DFT results

## orthorhombic InGa2P2As (Imm2)
PET-OMAD-S (machine-learned potential) results
lowest optical phonon frequency at Γ (imaginary shown as negative): 61.66 cm⁻¹
Tr(κL)/3 at 300 K: 21.73 W m⁻¹ K⁻¹
mean κ_lat of the monoisotopic crystal at T = 300 K: 21.98 W m⁻¹ K⁻¹

## monoclinic Ag2B2Te3Se (C2)
GGA-PBEsol results
average volume per atom: 22.0 A^3/atom

## rhombohedral SrBi2O4 (R-3m), [11-20] axis strained uniaxially by +1.5%
rVV10 results
lattice constant c: 29.51 Å
volumetric mass density: 6.822 g cm⁻³
mean nearest-neighbour (NN) spacing: 2.204 Å
minimum first-shell distance around Sr: 2.568 Å
longest Sr bond length in the first coordination shell: 2.589 Å
average transverse strain: -0.648 %
experiment: unstrained SrBi2O4 (C2/m): density = 7.392 g/cm³ (from XRD lattice parameters)

## CsCl-type FeV, (001) biaxial strain, ε = -3%
r²SCAN results
remark: doubtful
average volume per atom: 12.1 A^3/atom
experiment: unstrained FeV (Pm-3m): volume = 12.32 Å³/atom (diffraction)

## tetragonal CdSiN2 (I-42d), (001) biaxial strain, ε = +2.4%
LDA results
lowest optical phonon frequency at Γ (imaginary shown as negative): 121.8 cm⁻¹
average high-frequency dielectric constant: 5.818
isotropically averaged refractive index n(λ → ∞): 2.412
linear birefringence (e-ray index minus o-ray index): -0.076

## orthorhombic MgZnO2 (Cmmm), (001) biaxial strain, ε = -0.75%
HSE06 results
computed minimum direct band gap: 3.764 eV
experiment: MgZnO2 (alloy, P63mc): band gap = 4.5 eV (film)

## Na2Ga2SSe3 (R3m)
HSE06+D3(BJ) results
computed E_gap: 0.00 eV

## L12 VNi3 (Pm-3m)
r²SCAN results
net magnetization: 0.27 μB/atom

## tetragonal LaAs2O4Br (P4/mmm)
HSE06 results
computed E_gap: 1.05 eV

## CsKRb2Te2 (P-3m1)
PBEsol+D3(BJ) results
harmonic average of the effective mass of holes over crystal directions: 0.437 m0

## trigonal Sn2Bi2Te5 (P-3m1)
rSCAN results
effective mass of electrons: 0.16 m0

## cubic Ba4TeS3 (Pm-3m)
r²SCAN results
largest normal-mode wavenumber at the simulation cell's Brillouin-zone center: 152.4 cm⁻¹
ΔE_mix vs. Fm-3m BaTe and Fm-3m BaS: 76.68 meV/atom